{"compound": "ordered GeS₀.₂Se₀.₂Te₀.₆ (010) surface", "space_group": "Cm, #8", "system": "8.2 Å thick film", "method": "HSE06", "calculated lowest direct bandgap [eV]": 1.377}
{"compound": "ordered Cd₀.₅Hg₀.₅Te (110) surface", "space_group": "Pmc2₁, #26", "system": "11.9 Å thick film", "method": "GGA-PBEsol", "calculated lowest direct bandgap [eV]": 0.745}
{"compound": "ordered Mg₀.₅Zn₀.₅Te (112̄0) surface", "space_group": "P3m1, #156", "system": "13.4 Å thick film", "method": "PBE0@PBE", "calculated lowest direct bandgap [eV]": 3.341}
{"compound": "HfO2", "space_group": "Pca21", "system": "(010) surface, 5.0 Å film", "method": "HSE06@PBE", "calculated lowest direct bandgap [eV]": 5.300, "expt.": "bulk HfO2 (monoclinic, P21/c): smallest direct gap 5.61 eV (powder, 300 K, diffuse reflectance)"}
{"compound": "FeAsS", "space_group": "P21/c", "method": "GGA-PBE", "calculated lowest direct bandgap [eV]": 0.940, "expt.": "band gap 0.78 eV"}
{"compound": "3R-MoSe₂", "system": "isolated sheet, 5-layer", "method": "HSE06@PBE", "calculated lowest direct bandgap [eV]": 1.878, "expt.": "bulk MoSe2 (P63/mmc): smallest direct gap 1.55 eV (single crystal, 300 K, A exciton transition energy, exciton binding not added, piezoreflectance)"}
{"compound": "GaPSe₄", "space_group": "I4̄, #82", "method": "GGA-PBE", "calculated lowest direct bandgap [eV]": 1.843}
{"compound": "Sb₂Se₃", "space_group": "Pnma, #62", "system": "isolated sheet, 3-layer", "method": "PBEsol+D3(BJ)", "calculated lowest direct bandgap [eV]": 0.862, "expt.": "bulk Sb2Se3 (orthorhombic, Pnma): smallest direct gap 1.17 eV (298 K)"}
{"compound": "Y2Si3N4O3", "space_group": "P-421m", "system": "(100) surface, 11.5 Å film", "method": "HSE06@PBE", "calculated lowest direct bandgap [eV]": 2.881}
{"compound": "ordered Mg₀.₅Zn₀.₅O (112̄0) surface", "space_group": "P3m1, #156", "system": "6.5 Å thick film", "method": "GGA-PBE", "calculated lowest direct bandgap [eV]": 2.318, "expt.": "Mg0.5Zn0.5O (alloy, P63mc): band gap 4.5 eV (film)"}
{"compound": "BaSeS₃ (100) surface", "space_group": "P2₁/m, #11", "system": "16.3 Å thick film", "method": "GGA-PBEsol", "calculated lowest direct bandgap [eV]": 1.064}
{"compound": "InAl2P2As", "space_group": "P3m1", "method": "GGA-PBE", "calculated lowest direct bandgap [eV]": 1.135}
{"compound": "Ge₅Si (010) surface", "space_group": "Imm2, #44", "system": "H-capped slab of thickness 6.1 Å", "method": "HSE06@PBE", "calculated lowest direct bandgap [eV]": 2.113}
{"compound": "B2 CsCl (110) surface", "system": "5.6 Å thick film", "method": "r²SCAN", "calculated lowest direct bandgap [eV]": 5.119, "expt.": "bulk CsCl (Pm-3m): band gap 8.3 eV"}
{"compound": "MgCd₂O₃ (112̄0) surface", "space_group": "P3m1, #156", "system": "7.0 Å thick film", "method": "HSE06", "calculated lowest direct bandgap [eV]": 2.384}
{"compound": "chalcopyrite NaPN₂ (110) surface", "space_group": "I4̄2d, #122", "system": "10.5 Å thick film", "method": "HSE06+D3(BJ)-ATM", "calculated lowest direct bandgap [eV]": 4.602}